ordered Zr0.5Ti0.5Pd2 in No. 65 was studied in DFT (PBEsol), where its volume equals 15.8 Å³/atom.
SrIr2B2 in Fddd was studied in DFT (PBEsol), where its volume equals 15.1 Å³/atom. When it is measured, the volume is 15.19 Å³/atom (diffraction).
Cd2Hg2SeTe3 in No. 156 (2 + 2 superlattice) was studied in Stillinger-Weber (force field), where its volume equals 32.2 Å³/atom.
TaSeS in No. 156 (3 + 3 superlattice) was studied in rev-vdW-DF2, where its volume equals 20.6 Å³/atom.
Within PET-OMAD-S (machine-learned potential), AgIn2 in No. 194 is found to have a volume of 21.8 Å³/atom. In experiments on AgIn2 (I4/mcm), the volume is 22.17 Å³/atom (diffraction).
Within PET-OMat-S (machine-learned potential), ordered TaAs0.5P0.5 in No. 44 (3 + 3 superlattice) is found to have a volume of 16.8 Å³/atom.
MoIr3 in P63/mmc was studied in DFT (r2SCAN), where its volume equals 14.5 Å³/atom. Experimentally, MoIr3 (P63/mmc) has a volume of 14.29 Å³/atom (diffraction).
ZrNi2Si2 in No. 139 was studied in DFT (r2SCAN), where its volume equals 13.6 Å³/atom. Experiment gives it a volume of 13.61 Å³/atom (diffraction).
Within DFT (r2SCAN), Au in Im-3m is found to have a volume of 17.6 Å³/atom. In the lab, Au (Fm-3m) shows a volume of 16.88 Å³/atom (293 K, diffraction).
Within MACE-MPA-0 (machine-learned potential), MgCu2SnSe2S2 in P2 (1 + 1 superlattice) is found to have a volume of 22.8 Å³/atom.
Ti3Ge in No. 223 was studied in DFT (PBEsol), where its volume equals 15.5 Å³/atom.
CaCuAuSn2 in No. 10 (1 + 1 superlattice) was studied in r2SCAN+D3(BJ), where its volume equals 22.4 Å³/atom.
CuRuAl2 in P4/mmm (1 + 1 superlattice) was studied in rSCAN, where its volume equals 13.2 Å³/atom.
Within SevenNet-0+D3(BJ) (machine-learned potential), BaGaSb in No. 156 (remark: doubtful: it relaxed to a cell whose proportions differ from the given one's by over 8%) is found to have a volume of 31.5 Å³/atom.
Within optPBE-vdW, HfZrNi4Si4 in Cmme (2 + 2 superlattice) is found to have a volume of 13.9 Å³/atom.
Co4Pt2Al3Ga3 in No. 47 (2 + 2 superlattice) was studied in DFT (PBEsol), where its volume equals 12.4 Å³/atom.